crystal & space group & case & theory & remark & volume [A^3/atom] & measured \\
\hline
D022 Pd3In & - & - & r2SCAN+SOC & - & 16.0 & - \\
HOF & P212121 & - & r2SCAN+D3(BJ) & doubtful: two programs disagree under rVV10 & 9.1 & - \\
ZrTiO4 & C2 & -3% biaxial strain in the (001) plane & PET-MAD-S 1.6 (machine-learned potential) & - & 12.7 & - \\
AuSn & P6/mmm & - & TM & - & 23.4 & AuSn (P63/mmc): volume 22.35 Å³/atom (diffraction) \\